First-principles data

Task: estimate the HSE06 result for Ba3AlP3 (#64).
Answer: computed least direct gap 1.36 eV and computed band gap with spin-orbit coupling 1.31 eV

Q: What does r2SCAN give for HfCuGa (#187)?
A: The interband ε2 (0.5 eV) is 14, the interband ε2 (0.75 eV) is 39, the interband ε2 (1 eV) is 21, the interband ε2 (1.25 eV) is 27, the interband ε2 (1.5 eV) is 38 and the interband ε2 (2 eV) is 18.

Q: What does HSE06 give for Na3In3VCl8 (R-3m)?
A: The computed least direct gap is 2.34 eV.

Q: What does r2SCAN give for Y3IrAl3GeSi (#174)?
A: The absorption of a small sphere in water (400 to 700 nm) is 9.5 μm²/μm³ and the absorption of a small sphere in water (700 to 1350 nm) is 3.0 μm²/μm³.

Task: estimate the r2SCAN result for Sr2Pt3Zn4In (P-4m2).
Answer: absorption of a small sphere in water (400 to 700 nm) 22 μm²/μm³ and absorption of a small sphere in water (700 to 1350 nm) 5.3 μm²/μm³

Q: What does r²SCAN+U give for BaMn(PO4)2 (#12)?
A: The electrons per atom (filled shells, Ba 5p) is 6.0, the band centre from the valence band top (filled shells, Ba 5p) is -10.13 eV, the electrons per atom (filled shells, Mn 3d) is 4.7, the band centre from the valence band top (filled shells, Mn 3d) is -4.21 eV, the electrons per atom (filled shells, P 3p) is 1.0 and the band centre from the valence band top (filled shells, P 3p) is -4.97 eV.

Q: What does r2SCAN give for In3GaF6 (Fm-3m)?
A: The formation energy is -2.2 eV/atom.

Q: What does r²SCAN+rVV10 give for C8H18Cu2I2N2 (P21/c)?
A: The volume is 11 Å³/atom.
Measurements on C8H18Cu2I2N2 (P21/c) find a volume of 11.05 Å³/atom (100 K, diffraction).

Q: What does r2SCAN give for ScHfAs2 (R-3m)?
A: The interband ε2 (3 eV) is 11 and the interband ε2 (5 eV) is 11.

Q: What does r2SCAN give for K2Co3S4 (#69)?
A: The mean field temperature is 525 K and the Curie Weiss temperature is 522 K.

Task: estimate the r²SCAN+rVV10 result for C16H10Br12 (#2).
Answer: bulk over shear modulus 1.78, longitudinal sound speed 2.59 km/s, transverse sound speed 1.47 km/s, mean sound speed 1.63 km/s, Debye temperature 190 K and minimum lattice thermal conductivity 0.47 W/(m K)

Task: estimate the r2SCAN result for SrIr2Sb2 (#12).
Answer: mean Bader basin volume (Sr) 19.4 Å³, mean Bader basin volume (Ir) 24.9 Å³ and mean Bader basin volume (Sb) 23.9 Å³

Task: estimate the r2SCAN result for Ti3PtN (#63).
Answer: plasma frequency 3.22 eV, rms Fermi velocity 2.83 ×10⁵ m/s, resistivity times mean free path 14.7 ×10⁻¹⁶ Ω m², lowest plasma frequency 2.33 eV, highest plasma frequency 3.82 eV and resistivity times mean free path along best axis 11.7 ×10⁻¹⁶ Ω m²

Q: What does r2SCAN give for CuRhF6 (#148)?
A: The elastic constant (C15) is 3.0 GPa.

Task: estimate the r²SCAN+rVV10 shifted to the HSE06 gap result for CsSnI2Cl (#8).
Answer: computed onset above band gap 0.04 eV, onset of direct absorption at 10 per μm 1.71 eV, direct absorption at 589 nm 22 per μm and efficiency of an ideal solar cell 0.5 μm thick by direct absorption 22.6 %

Q: What does r2SCAN give for MgPdIn (#107)?
A: The elastic constant (C11) is 117 GPa, the elastic constant (C12) is 89.4 GPa, the elastic constant (C13) is 68.9 GPa, the elastic constant (C33) is 116 GPa, the elastic constant (C44) is 61.8 GPa and the elastic constant (C66) is 53.1 GPa.